First-principles data

MACE-MPA-0 (machine-learned potential) run on rhombohedral barium hexafluorogermanate [No. 166], +2.4% (0001) biaxial strain finished: average volume per atom = 15.2 Å³ per atom [lab value: unstrained BaGeF6 (R-3m): volume 13.63 Å³/atom (diffraction)]
DFT-PBE run on MoSeTe, 2D form, strained +4.8% along both in-plane axes finished: calculated minimum direct band gap = 0.917 eV